First-principles data

1. AlInSb₂ in P3m1, +2.4% biaxial strain parallel to (0001): PBE (remark: without LO-TO splitting) maximum zone-center phonon frequency (no LO-TO splitting) 289 cm⁻¹
2. GeBi₂S₂Te₂, freestanding sheet, uniaxial strain of +0.8% in the sheet plane, transverse to the shortest primitive vector: PET-OMat-S (machine-learned potential) (remark: without LO-TO splitting) maximum zone-center phonon frequency (no LO-TO splitting) 222 cm⁻¹
3. Cd₅S₃Se₂ in R3m, +1% biaxial strain parallel to (0001): PBEsol (remark: without LO-TO splitting) maximum zone-center phonon frequency (no LO-TO splitting) 286 cm⁻¹
4. ZnBa₃P₂S in P4/mmm, under 0.5 GPa: PBE (remark: without LO-TO splitting) maximum zone-center phonon frequency (no LO-TO splitting) 408 cm⁻¹
5. MoW in Cmmm: PBEsol (remark: without LO-TO splitting) maximum zone-center phonon frequency (no LO-TO splitting) 252 cm⁻¹
6. aluminum chloride in C2/m, under 1 GPa: PBE+D3(BJ) (remark: without LO-TO splitting) maximum zone-center phonon frequency (no LO-TO splitting) 445 cm⁻¹
7. anatase-type tin dioxide: rigid-ion Morse (force field) (remark: without LO-TO splitting) maximum zone-center phonon frequency (no LO-TO splitting) 773 cm⁻¹ [observed: SnO2 (P42/mnm): highest zone-centre phonon 781 cm⁻¹ (Raman)]
8. PbSnCa₂O₆ in Fm3̄m: MACE-MPA-0+D3(BJ) (machine-learned potential) (remark: without LO-TO splitting) maximum zone-center phonon frequency (no LO-TO splitting) 818 cm⁻¹
9. t-tellurium: PBE+D3(BJ) (remark: without LO-TO splitting) maximum zone-center phonon frequency (no LO-TO splitting) 127 cm⁻¹ [observed: highest zone-centre phonon 142 cm⁻¹ (crystalline tellurium, Raman scattering)]
10. NiAs-type scandium monotelluride in P6₃/mmc, +2% biaxial strain parallel to (0001): PET-OMat-S (machine-learned potential) (remark: without LO-TO splitting) maximum zone-center phonon frequency (no LO-TO splitting) 218 cm⁻¹
11. AlCoAg in I4mm: MACE-MPA-0 (machine-learned potential) (remark: without LO-TO splitting) maximum zone-center phonon frequency (no LO-TO splitting) 269 cm⁻¹
12. Pt₃PdO₃Te in Pm: PBEsol (remark: without LO-TO splitting) maximum zone-center phonon frequency (no LO-TO splitting) 587 cm⁻¹
13. MoW₂O₉ in Cmmm: MACE-MPA-0 (machine-learned potential) (remark: without LO-TO splitting) maximum zone-center phonon frequency (no LO-TO splitting) 933 cm⁻¹
14. InBN2 in P-4m2: PET-OMat-S (machine-learned potential) (remark: without LO-TO splitting) maximum zone-center phonon frequency (no LO-TO splitting) 869 cm⁻¹
15. ScNbO4 in P-4m2: PBEsol (remark: without LO-TO splitting) maximum zone-center phonon frequency (no LO-TO splitting) 656 cm⁻¹
16. A7 antimony, -1% uniaxial strain parallel to [112̄0]: PBE (remark: without LO-TO splitting) maximum zone-center phonon frequency (no LO-TO splitting) 152 cm⁻¹ [observed: unstrained Sb (rhombohedral beta-phase (grey arsenic type), R-3m): highest zone-centre phonon 149.2 cm⁻¹ (Raman spectroscopy)]
17. AlBiO₃ in R3m: PBE+D3(BJ) (remark: without LO-TO splitting) maximum zone-center phonon frequency (no LO-TO splitting) 661 cm⁻¹
18. HfAl₂ZnO₆ in P3̄m1: MACE-MPA-0+D3(BJ) (machine-learned potential) (remark: without LO-TO splitting) maximum zone-center phonon frequency (no LO-TO splitting) 832 cm⁻¹
19. MnCd2Zn3O6 in P3m1: PET-OMat-S (machine-learned potential) (remark: without LO-TO splitting) maximum zone-center phonon frequency (no LO-TO splitting) 542 cm⁻¹
20. HfZrO4 in P-4m2: PBEsol (remark: without LO-TO splitting) maximum zone-center phonon frequency (no LO-TO splitting) 656 cm⁻¹
21. In₆SbAs₂P₃ in P31m, biaxially strained by +2% in the (0001) plane, cell otherwise fixed: GFN1-xTB (tight binding) (remark: without LO-TO splitting) maximum zone-center phonon frequency (no LO-TO splitting) 309 cm⁻¹
22. titanium disilicide in Immm: PBE (remark: without LO-TO splitting) maximum zone-center phonon frequency (no LO-TO splitting) 303 cm⁻¹
23. zinc telluride in F4̄3m, biaxially strained by +3% in the (001) plane, cell otherwise fixed: MACE-MPA-0 (machine-learned potential) (remark: without LO-TO splitting) maximum zone-center phonon frequency (no LO-TO splitting) 147 cm⁻¹ [observed: unstrained ZnTe (F-43m): highest zone-centre phonon 176.8 cm⁻¹ (inelastic neutron scattering at room temperature)]
24. ZrGeSiN₄ in Pm: PET-OMAD-S+D3(BJ) (machine-learned potential) (remark: without LO-TO splitting) maximum zone-center phonon frequency (no LO-TO splitting) 1001 cm⁻¹